Q: What does optB88-vdW give for Sr2ZrRuO6 (P4/mbm) (-1% uniaxial strain along [110])?
A: The volume is 13.1 Å³/atom.

Task: estimate the CHGNet 0.3.0 (machine-learned potential) result for O2 Sn1 (P42/nmc).
Answer: volume 11.9 Å³/atom
Experiment gives O2 Sn1 (P42/mnm) a volume of 11.92 Å³/atom (diffraction).

Task: estimate the SevenNet-l3i5 (machine-learned potential) result for PbHfO3 (I4/m).
Answer: volume 17.8 Å³/atom
In experiments on PbHfO3 (Pbam), the volume is 13.97 Å³/atom (diffraction).

Q: What does PBE give for Ge1 Sb2 Se4 (I-4m2) (at 1 GPa)?
A: The volume is 26.1 Å³/atom.

Q: What does PET-MAD-S 1.6 (machine-learned potential) give for C1 Si1 Ti2 (Pmmn)?
A: The volume is 13.2 Å³/atom.

Task: estimate the PBE result for Ge1 Ta1 (F-43m).
Answer: volume 25.1 Å³/atom

Task: estimate the rigid-ion Morse (force field) result for ZnAl2O4 spinel (Fd-3m) (+1.5% uniaxial strain along [111]).
Answer: volume 9.4 Å³/atom
In the lab, unstrained ZnAl2O4 (Fd-3m) shows a volume of 9.46 Å³/atom (diffraction).

Q: What does LDA give for MoC2 (P6222)?
A: The volume is 8.5 Å³/atom.

Task: estimate the PET-OMAD-S+D3(BJ) (machine-learned potential) result for Sb2As2Se3Te3 (Pm).
Answer: volume 25.6 Å³/atom

Task: estimate the SevenNet-l3i5 (machine-learned potential) result for Al1 Fe1 La2 O6 (R-3) (+1.5% biaxial strain in the (0001) plane).
Answer: volume 12.0 Å³/atom

Q: What does r2SCAN give for SnGe (Pmna)?
A: The volume is 28.7 Å³/atom.

Q: What does PBE give for S2 Se5 Zn7 (R3m) (+2.25% uniaxial strain along [0001])?
A: The volume is 22.9 Å³/atom.

Task: estimate the PBEsol result for La2 O3 (P6/mmm) (-2% biaxial strain in the (0001) plane).
Answer: volume 21.6 Å³/atom
Experimentally, unstrained La2 O3 (Ia-3) has a volume of 18.62 Å³/atom (diffraction).

Task: estimate the PBE result for Au3 Na1 O2 (P-3m1).
Answer: volume 22.2 Å³/atom

Task: estimate the MACE-MPA-0 (machine-learned potential) result for Al1 Cu2 Ga1 O4 (P-3m1) (+2% biaxial strain in the (0001) plane).
Answer: volume 11.2 Å³/atom

Task: estimate the MACE-MPA-0 (machine-learned potential) result for Hf6 N8 Ta1 Zr1 (Fmm2) (+1% biaxial strain in the (100) plane).
Answer: volume 11.7 Å³/atom

Q: What does PBE give for Co1 Fe1 Li2 P2 (P-4m2) (-0.5% biaxial strain in the (001) plane)?
A: The volume is 13.0 Å³/atom.

Q: What does PBE give for Co1 Ir2 Ru1 Si4 (Pm) (at 12 GPa)?
A: The volume is 12.8 Å³/atom.

Q: What does SevenNet-l3i5+D3(BJ) (machine-learned potential) give for CuAu-ordered GaAlN2 (P-4m2)?
A: The volume is 10.9 Å³/atom.

Q: What does r2SCAN give for Al1 C2 Ti3 (P63/mmc)?
A: The volume is 12.7 Å³/atom.

Q: What does PBE+U give for KTlMnO2 (Ama2)?
A: The volume is 19.8 Å³/atom.

Task: estimate the GFN1-xTB (tight binding) result for Ge3Si5 (Cm) (+2% uniaxial strain along [100]).
Answer: volume 23.1 Å³/atom

Q: What does SevenNet-l3i5 (machine-learned potential) give for Ni1 O1 (P42/mmc) (-2% uniaxial strain along [100])?
A: The volume is 11.1 Å³/atom.
In the lab, unstrained Ni1 O1 (Fm-3m) shows a volume of 9.12 Å³/atom (diffraction).

Q: What does rigid-ion Morse (force field) give for Mg1 O6 Zn5 (R3) (+2% biaxial strain in the (0001) plane)?
A: The volume is 11.8 Å³/atom.